First-principles data

[DFT (r2SCAN)] rock-salt NaCl in Fm-3m (remark: doubtful): volume = 21.8 Å³ per atom [lab value: volume = 22.19 Å³/atom (diffraction)]
[PET-OMAD-S (machine-learned potential)] monoclinic PbSiSnGe in Pm, 1:1 superlattice: volume = 29.0 Å³ per atom
[PET-OMAD-S (machine-learned potential)] monoclinic Ga₂AsP in P2/m, 1:1 superlattice: volume = 21.5 Å³ per atom
[DFT-LDA] orthorhombic Mo₂TiZrN₄ in Pmm2, 1:1 superlattice: volume = 10.0 Å³ per atom
[DFT (PBEsol)] hexagonal HCdOCl in P6₃mc: volume = 14.8 Å³ per atom [lab value: volume = 14.87 Å³/atom (diffraction)]
[GFN1-xTB (tight binding)] rhombohedral AlGaP₂ in R3m: volume = 21.9 Å³ per atom
[DFT (r2SCAN)] NaSbSe2 in Pmmn: volume = 25.6 Å³ per atom
[MACE-MPA-0 (machine-learned potential)] cubic LaAlO₃ in Pm3̄m: volume = 11.1 Å³ per atom [lab value: volume = 11.11 Å³/atom (diffraction)]
[PET-OMat-S (machine-learned potential)] trigonal GaAlSb₂ in P3m1: volume = 30.2 Å³ per atom
[GFN1-xTB (tight binding)] monoclinic GaAlIn₂N₄ in Pm, 1:1 superlattice: volume = 14.7 Å³ per atom
[DFT (PBEsol)] trigonal NiRu₂ in P3̄m1: volume = 12.6 Å³ per atom
[SevenNet-0 (machine-learned potential)] trigonal MnCdS₂ in P3m1: volume = 24.1 Å³ per atom